DFT results

HSE06 hybrid DFT run on MoWS2Se2 (P-6m2), +1.5% (0001) biaxial strain finished: computed min. direct gap = 0.705 eV; vs experiment: MoWS2Se2 (alloy, P63/mmc): optical gap 1.74 eV (nanostructure, UV-Vis absorbance)
HSE06@PBE run on Ga3AsP2O12 (C2), +0.8% (001) biaxial strain finished: computed min. direct gap = 5.902 eV
AM05 run on ilmenite-type LiNbO3 (R-3) finished: computed min. direct gap = 4.005 eV; vs experiment: LiNbO3 (R3c): smallest direct gap 3.9 eV (single crystal, 298 K, direct transition)
HSE06@PBE run on Ga2B2N3As (Pmm2), at 1 GPa finished: computed min. direct gap = 1.714 eV
HSE06@PBE run on SnHfSi2O8 (I-4m2), +3% (110) biaxial strain finished: computed min. direct gap = 3.966 eV
r2SCAN meta-GGA run on thorianite (thorium dioxide), -2% (001) biaxial strain finished: computed min. direct gap = 4.997 eV; vs experiment: unstrained ThO2 (fluorite (cubic), Fm-3m): band gap 5.4 eV (single crystal, spectroscopic ellipsometry)
PBE0 run on cubic lanthanum gallate finished: computed min. direct gap = 5.674 eV; vs experiment: LaGaO3 (orthorhombic perovskite, Pnma): band gap 4.4 eV
HSE06 hybrid DFT run on rutile hafnium oxide, -3% axial strain in the [100] direction finished: computed min. direct gap = 5.730 eV; vs experiment: unstrained HfO2 (phase not stated): smallest direct gap 5.9 eV